At the HSE06 hybrid DFT level, RbK5AsBi (space group P-6m2, hexagonal) shows a volume per atom of 43.1 A^3/atom.

At the HSE06 hybrid DFT level, InGa3Al4As8 (space group C2, monoclinic) shows a volume per atom of 23.5 A^3/atom.

According to PET-OMAD-S (machine-learned potential), Ga2AsSb (space group P21, monoclinic) has a volume per atom of 20.6 A^3/atom.

According to r2SCAN meta-GGA, epsilon-Au3In has a volume per atom of 18.4 A^3/atom. In experiments on Au3In (Pmmn), the volume is 17.98 Å³/atom (diffraction).

According to r2SCAN meta-GGA, Yb6O6SeS2 (space group P-31m) has a volume per atom of 15.6 A^3/atom.

At the r2SCAN+rVV10 level, SnGe3PbC5 (space group R3m, rhombohedral) shows a volume per atom of 13.8 A^3/atom.

At the HSE03 level, Sn2HgSeTe2 (space group C2) shows a volume per atom of 29.4 A^3/atom.

According to DFT (PBEsol), PdPt5Sn8 (space group P2/m) has a volume per atom of 21.0 A^3/atom.

According to DFT-LDA, Zr6RuTeSe (space group P-6, hexagonal) has a volume per atom of 19.9 A^3/atom.

At the DFT (PBEsol) level, MgZrRh (space group Pnma, orthorhombic) shows a volume per atom of 17.8 A^3/atom.

According to MACE-MPA-0 (machine-learned potential), MgGa2HfO6 (space group R3) has a volume per atom of 10.8 A^3/atom.

At the MACE-MPA-0 (machine-learned potential) level, GaAl2C (space group P63/mmc, hexagonal) shows a volume per atom of 13.7 A^3/atom.

At the MACE-MPA-0 (machine-learned potential) level, MgZnSe2 (space group Cm, monoclinic) shows a volume per atom of 25.4 A^3/atom.

At the r2SCAN+D3(BJ) level, Ga4Se3S (space group C2/m, monoclinic) shows a volume per atom of 23.8 A^3/atom.

According to HSE06 hybrid DFT, Lu3NbO7 (space group Cmcm, orthorhombic) has a volume per atom of 12.6 A^3/atom.

According to DFT-LDA, InGaAs2 (space group P4/mmm, tetragonal) has a volume per atom of 20.2 A^3/atom.

According to HSE06 hybrid DFT, Mg3BeCd2Se6 (space group P1, triclinic) has a volume per atom of 25.3 A^3/atom.

According to r2SCAN meta-GGA, Sn2GeSi4C3 (space group Cm, monoclinic) has a volume per atom of 15.4 A^3/atom.

According to r2SCAN meta-GGA, Sc3PtGa5 (space group P-62m, hexagonal) has a volume per atom of 17.4 A^3/atom.

According to HSE06 hybrid DFT, LaSbO4 (space group C2/c) has a volume per atom of 13.9 A^3/atom.

According to vdW-DF-C09, Ba3Zn2P4 (space group C2/m, monoclinic) has a volume per atom of 25.1 A^3/atom.

According to r2SCAN meta-GGA, Ag4In (space group I4/m, tetragonal) has a volume per atom of 18.2 A^3/atom.

At the r2SCAN meta-GGA level, Hf2ZnN (space group R-3m, rhombohedral) shows a volume per atom of 15.4 A^3/atom.

At the r2SCAN meta-GGA level, MgZnIn2As2Se2 (space group Pm, monoclinic) shows a volume per atom of 26.7 A^3/atom.